First-principles data

When the (010) surface of CsI3 (Pnma) (10.2 Å film) is calculated with PBE0@PBE, the calculated band gap is 3.36 eV. As measured, bulk CsI3 (Pnma) has a band gap of 1.79 eV (single crystal).
When a neutral Ga vacancy (next to 2 P and 2 Sb) in InGa2PSb2 (Imm2) (30-atom cell, from the pure elements) is calculated with GGA-PBEsol, the formation energy is 2.23 eV.
We ran SevenNet-l3i5 (machine-learned potential) on trigonal ZnHgSSe (112̄0) (No. 156) (8.1 Å film) and found that its surface energy is 0.15 J/m2.
We ran GGA-PBE on a neutral Fe_Co center in Heusler FeCo₂Si (32-atom cell) and found that its net spin moment of the cell is 42.76 μB and its largest spin moment on one atom is 2.739 μB.
When a Cd_Al center (site 1 of 2) in trigonal gallium aluminum antimonide (Ga₂AlSb₃) (No. 156) (1 in 6) is calculated with GGA-PBE, the calculated gap between filled and empty levels is 0.000 eV.
When a S_P center in orthorhombic Al₂NP (No. 21) (under +0.8% of biaxial strain in the (110) plane (on the ordered crystal's own axes), 1 in 8) is calculated with r²SCAN, the density of states within about 0.4 eV of the Fermi level is 0.057 states/eV per atom.
We ran PBE+D3(BJ) on a nanosheet of monoclinic MoWS₂Se₂ (No. 6) (1 layer) and found that its ionization potential is 5.42 eV.
When tetragonal intermetallic Ru₂Al₃ (001) (No. 139) (14.2 Å film) is calculated with GGA-PBEsol, the mean distance to the nearest neighbour is 2.518 Å, the distance between the film's outermost nuclei is 12.49 Å and the shortest distance between two atoms is 2.467 Å.
We ran PET-MAD-S 1.6 (machine-learned potential) on monoclinic ordered Zr₀.₅Ti₀.₅Si (No. 11) and found that its shear modulus (Hill average) is 93.53 GPa and its Young's modulus (Hill average) is 227.5 GPa.
We ran PET-OMAD-S (machine-learned potential) on vacancy-ordered double perovskite PdRb₂Cl₆ (No. 225) and found that its volume is 26.7 Å³/atom. In the lab, it shows a volume of 27.69 Å³/atom (diffraction).
When monoclinic ordered ThSe₁.₅S₁.₅ (No. 6) is calculated with rVV10, the formation energy is -1.50 eV/atom.
When a B_C center (site 1 of 2) in rhombohedral zirconium aluminum carbide (Zr₅Al₂C₃) (No. 166) (1 in 9) is calculated with GGA-PBEsol (remark: doubtful: it relaxed to a cell whose proportions differ from the given one's by over 8%), the substitution energy is 1.28 eV.
We ran GGA-PBE on a slab model of the (101̄0) surface of zinc sulfide (ZnS) (about 13 Å thick, with Te for the outermost S) and found that its ionization potential is 4.44 eV.
We ran GGA-PBE on a N_C center in a sheet of C (1 in 32) (remark: doubtful: the moment doesn't fit the electron count, so bands are partly filled on this k-mesh) and found that its calculated gap between filled and empty levels is 0.000 eV.
We ran SevenNet-0 (machine-learned potential) on the (010) surface of Fe3CoNi2 (C2/m) (3.6 Å film) and found that its surface energy is 1.81 J/m2.
When orthorhombic ordered NiGe₀.₅Si₀.₅ (010) (No. 26) (16.9 Å film) is calculated with r²SCAN+rVV10, the work function is 4.44 eV.
We ran GGA-PBEsol on the (0001) surface of hexagonal La2O3 (P-3m1) (6.0 Å film) and found that its mean distance to the nearest neighbour is 2.406 Å, its distance between the film's outermost nuclei is 4.150 Å and its shortest distance between two atoms is 2.334 Å.
We ran MS2 on a neutral Sc_Al center in tetragonal ordered Sc₀.₅Al₀.₅N (No. 123) (32-atom cell) and found that its calculated widest gap near the Fermi level is 0.917 eV and its calculated gap between filled and empty levels is 0.917 eV.
We ran r²SCAN on a neutral V_N center (site 1 of 6) in monoclinic hafnium zirconium nitride (HfZr₂N₃) (No. 8) (36-atom cell) and found that its density of states within about 0.4 eV of the Fermi level is 0.275 states/eV per atom.
We ran GGA-PBEsol on a neutral V_Sb center (site 5 of 6) in trigonal gallium aluminum antimonide (Ga₅AlSb₆) (No. 156) (36-atom cell, from the pure elements) and found that its formation energy is 2.82 eV.
We ran GGA-PBEsol on the (11-20) surface of InGaNAs (P3m1) (7.5 Å film) and found that its electron affinity is 4.53 eV.
When monoclinic intermetallic Pt₃Au₂Cu (100) (No. 12) (8.5 Å film) is calculated with GGA-PBEsol (remark: doubtful), the density of states within about 0.2 eV of the Fermi level is 0.693 states/eV per atom.
When cubic Na₆O₂BrCl (No. 225) is calculated with PW91, the calculated band gap is 2.05 eV.
We ran revPBE+D3(BJ) on a neutral Bi-on-Te antisite (next to 2 Bi and 1 Sb) in a sheet of BiSbTe3 (20-atom cell) (remark: doubtful) and found that its work function is 4.61 eV.
We ran GGA-PBEsol on the (100) surface of LiInO2 (I41/amd) (4.3 Å film) and found that its calculated band gap is 1.88 eV. In the lab, LiInO2 (I41/amd) shows an optical gap of 4.0 eV (from a Tauc plot, at an unstated temperature, by diffuse reflectance, on a powder).
When monoclinic Ga₄As₂BrCl (No. 6) is calculated with MACE-MPA-0 (machine-learned potential) (remark: doubtful: it relaxed to a cell whose proportions differ from the given one's by over 8%), the bulk modulus is 19 GPa.
When an Al_Cd center (site 2 of 2) in monoclinic cadmium telluride (CdTe) (No. 5) (under -1.5% of biaxial strain in the (10-10) plane, 1 in 12) is calculated with GGA-PBE, the substitution energy is 0.83 eV.
We ran HSE on the (112̄0) facet of trigonal indium aluminum arsenide (In₂AlAs₃) (No. 156) (4.3 Å film) and found that its ionization potential is 5.71 eV.
We ran MACE-MPA-0 (machine-learned potential) on normal spinel SnZn₂O₄ and found that its longitudinal speed of sound in a polycrystal is 5.915 km/s, its transverse speed of sound in a polycrystal is 2.797 km/s and its elastic Debye temperature is 409.7 K.
We ran MACE-MPA-0 (machine-learned potential) on the (11-20) surface of InBP2 (P3m1) (3.7 Å film) and found that its surface energy is 0.12 J/m2.
When a sheet of Sn5ZnO6 (Pm) (2 layers) is calculated with r²SCAN+D3(BJ) (remark: doubtful), the electron affinity is 3.04 eV.
We ran LDA on CsCl-type CuPd (110) (14.7 Å film) (remark: doubtful: it includes the strain energy of another functional's geometry) and found that its surface energy is 1.92 J/m2.